Calculated properties

NaYZr2O6 in Amm2 / DFT-PBE / a: 8.283 Å / lattice constant b: 5.741 Å / cell length c: 5.999 Å / ρ_calc: 4.544 g/cm^3 / ⟨dNN⟩: 2.091 Å / shortest Na nearest-neighbour distance: 2.411 Å
HfTiN2 in #59, biaxial ε∥ = +1.5%, (001) plane / DFT-PBE / a: 3.172 Å / lattice constant b: 4.480 Å / cell length c: 6.170 Å / ρ_calc: 9.634 g/cm^3 / ⟨dNN⟩: 2.185 Å / shortest Hf nearest-neighbour distance: 2.197 Å
kieserite-type H2CoSeO5 / DFT-PBE / a: 7.086 Å / lattice constant b: 8.167 Å / cell length c: 7.659 Å / ρ_calc: 3.646 g/cm^3 / ⟨dNN⟩: 1.496 Å / angle between the a and c axes of the conventional cell: 115.4 deg
Ge2SiN4 in #9, biaxial ε∥ = -1.5%, (010) plane / DFT-PBEsol / a: 6.652 Å / lattice constant b: 9.578 Å / cell length c: 5.719 Å / ρ_calc: 5.129 g/cm^3 / ⟨dNN⟩: 1.777 Å / shortest Si nearest-neighbour distance: 1.740 Å
ZnHgI4 in #115, biaxial ε∥ = -1.2%, (001) plane / PBE+D3(BJ) / a: 4.207 Å / cell length c: 12.69 Å / ρ_calc: 5.720 g/cm^3 / ⟨dNN⟩: 2.732 Å / shortest Zn nearest-neighbour distance: 2.641 Å / maximum distance from Zn to its first-shell neighbors: 2.641 Å
wurtzite LiF in P63mc / DFT-PBEsol / a: 3.098 Å / cell length c: 4.801 Å / ρ_calc: 2.159 g/cm^3 / ⟨dNN⟩: 1.864 Å / shortest Li nearest-neighbour distance: 1.864 Å / maximum distance from Li to its first-shell neighbors: 1.875 Å; vs lab value: LiF (phase not stated): density 2.64 g/cm³ (single crystal, 4 K)
CoAg2Cu2 in #160, biaxial ε∥ = +1.5%, (0001) plane / DFT-PBEsol / a: 2.725 Å / cell length c: 31.95 Å / ρ_calc: 9.744 g/cm^3 / ⟨dNN⟩: 2.600 Å / shortest Cu nearest-neighbour distance: 2.470 Å / maximum distance from Cu to its first-shell neighbors: 2.725 Å
Hf2ZrTiO8 in #25, at a pressure of 5 GPa / DFT-PBE / a: 3.531 Å / lattice constant b: 3.533 Å / cell length c: 10.32 Å / ρ_calc: 8.045 g/cm^3 / ⟨dNN⟩: 2.025 Å / shortest Ti nearest-neighbour distance: 1.986 Å
Hg2Al3InSe8 in #5 / DFT-PBEsol / a: 8.109 Å / lattice constant b: 11.04 Å / cell length c: 8.112 Å / ρ_calc: 5.617 g/cm^3 / ⟨dNN⟩: 2.458 Å / angle between the a and c axes of the conventional cell: 90.00 deg
SrCr2As2 in #139, [001] axis strained uniaxially by +2.4% / DFT-PBE / a: 3.894 Å / cell length c: 13.42 Å / ρ_calc: 5.575 g/cm^3 / ⟨dNN⟩: 2.652 Å / shortest Cr nearest-neighbour distance: 2.493 Å / maximum distance from Cr to its first-shell neighbors: 2.753 Å; vs lab value: unstrained SrCr2As2 (I4/mmm): a = 3.918, c = 13.05 Å
NdCo2Pb2 in #129 / DFT-PBE / a: 4.631 Å / cell length c: 10.03 Å
SrBeTiPb2 in P4/nmm, +1.5% biaxial strain in the (001) plane / DFT-PBE (remark: doubtful) / a: 4.686 Å / cell length c: 11.46 Å / shortest Pb nearest-neighbour distance: 2.585 Å / εzz (z normal to the (001) plane): -1.228 %
bismuth iron oxide in #161, biaxial ε∥ = -0.5%, (0001) plane / DFT-PBEsol (remark: not the ground state) / a: 5.426 Å / cell length c: 13.45 Å / ρ_calc: 9.091 g/cm^3 / ⟨dNN⟩: 2.023 Å / shortest Fe nearest-neighbour distance: 1.937 Å / maximum distance from Fe to its first-shell neighbors: 1.975 Å; vs lab value: unstrained BiFeO3 (R3c): density 8.4 g/cm³; unstrained BiFeO3 (rhombohedrally distorted perovskite, R3c): a = 5.58, c = 13.867 Å (bulk, hexagonal axes)
hcp elemental lithium / DFT-PBE / a: 3.055 Å / cell length c: 4.976 Å / ρ_calc: 0.573 g/cm^3 / ⟨dNN⟩: 3.050 Å / shortest Li nearest-neighbour distance: 3.050 Å / maximum distance from Li to its first-shell neighbors: 3.055 Å; vs lab value: a = 3.111 Å (alpha, hcp (Mg type), below 72 K), density 0.544 g/cm³ (hcp, 78 K, X-ray diffraction)
GaAlNP in P3m1, -1% biaxial strain in the (0001) plane / DFT-PBEsol / a: 3.422 Å / cell length c: 5.836 Å / ρ_calc: 3.974 g/cm^3 / ⟨dNN⟩: 2.051 Å / shortest P nearest-neighbour distance: 2.229 Å / maximum distance from P to its first-shell neighbors: 2.380 Å
Zr3Fe4Sb2 in #189, at a pressure of 3 GPa / DFT-PBEsol / a: 6.519 Å / cell length c: 3.916 Å / ρ_calc: 8.533 g/cm^3 / ⟨dNN⟩: 2.470 Å / shortest Zr nearest-neighbour distance: 2.436 Å / maximum distance from Zr to its first-shell neighbors: 2.436 Å
Heusler TiCo2Sn in #225 / DFT (LDA) / a: 5.940 Å / ρ_calc: 9.012 g/cm^3 / ⟨dNN⟩: 2.572 Å; vs lab value: a = 6.077 Å, density 8.49 g/cm³ (AlCu2Mn type, X-ray density)
ScAgSTe in #25 / DFT-r2SCAN / a: 4.298 Å / lattice constant b: 4.842 Å / cell length c: 4.507 Å / ρ_calc: 5.532 g/cm^3 / ⟨dNN⟩: 2.576 Å
NbTi3C4 in #47, biaxial ε∥ = +1.2%, (001) plane / DFT-PBEsol / a: 3.108 Å / lattice constant b: 4.388 Å / cell length c: 6.093 Å / ρ_calc: 5.686 g/cm^3 / ⟨dNN⟩: 2.169 Å / shortest Ti nearest-neighbour distance: 2.159 Å
Co3ZnC in #221 / DFT-PBE / a: 3.733 Å / ρ_calc: 8.114 g/cm^3 / ⟨dNN⟩: 2.021 Å
MnFeC2O6 in #148, biaxial ε∥ = +3%, (0001) plane / DFT-PBE / a: 4.905 Å / cell length c: 15.14 Å / ρ_calc: 3.645 g/cm^3 / ⟨dNN⟩: 1.485 Å / shortest O nearest-neighbour distance: 1.302 Å / maximum distance from O to its first-shell neighbors: 1.302 Å
zinc silicon nitride in #160, [11-20] axis strained uniaxially by -1.5% / DFT-PBEsol / a: 3.060 Å / cell length c: 15.53 Å / ρ_calc: 4.856 g/cm^3 / ⟨dNN⟩: 1.774 Å / shortest N nearest-neighbour distance: 1.652 Å / maximum distance from N to its first-shell neighbors: 2.091 Å
CuIn3As2Se2 in P-4m2, +3% uniaxial strain along [110] / DFT-PBEsol / a: 4.264 Å / cell length c: 11.57 Å / ρ_calc: 5.653 g/cm^3 / ⟨dNN⟩: 2.549 Å / shortest Se nearest-neighbour distance: 2.425 Å / maximum distance from Se to its first-shell neighbors: 2.645 Å
Zr9Cr3ReC in P63/mmc / DFT-PBE / a: 8.440 Å / cell length c: 8.323 Å